Simulation summary

ZrPdTe2S2 in P2/m was studied in PET-OMat-S (machine-learned potential), where its formation energy equals -0.60 eV per atom.
Within PET-OMAD-S+D3(BJ) (machine-learned potential), rhombohedral BiInSe$_{2}$Te in R3m is found to have a formation energy of -0.34 eV per atom.
Within PBEsol, an isolated sheet of HfVSe$_{4}$ is found to have a formation energy of -0.94 eV per atom.
trigonal In$_{2}$Ga$_{2}$SSe$_{3}$ in P3m1 (-1% biaxial strain in the (0001) plane) was studied in r²SCAN+D3(BJ), where its strain perpendicular to the (0001) plane equals 0.593 %.
Zn2SeTe in R3m was studied in PET-MAD-S 1.6+D3(BJ) (machine-learned potential), where its Voigt–Reuss–Hill shear modulus equals 26.46 GPa, its E$_{Hill}$ equals 68.48 GPa, its stiffness matrix element C11 equals 95.31 GPa, its stiffness matrix element C12 equals 36.47 GPa, its stiffness matrix element C13 equals 32.73 GPa and its stiffness matrix element C33 equals 104.5 GPa.
Within RPBE, rhombohedral Mo$_{2}$N (dimolybdenum nitride) in R$\bar{3}$m (+2.25% shear strain between [0001] and [1-100]) is found to have a calculated E$_{g}$ of 0.00 eV. Experiment gives unstrained Mo2N (phase not stated) a band gap of 0 eV (a metal, no gap).
Within CHGNet 0.3.0 (machine-learned potential), rhombohedral ordered In$_{0.5}$Ga$_{1.5}$O$_{3}$ in R3 (+3% biaxial strain in the (0001) plane) is found to have a mean atomic volume of 11.1 Å³ per atom.
Within r2SCAN, lisitsynite (KBSi$_{2}$O$_{6}$) (+1.5% uniaxial strain along [001]) is found to have a mean atomic volume of 12.4 Å³ per atom. Experimentally, unstrained KBSi2O6 (P212121) has a volume of 12.23 Å³/atom (diffraction).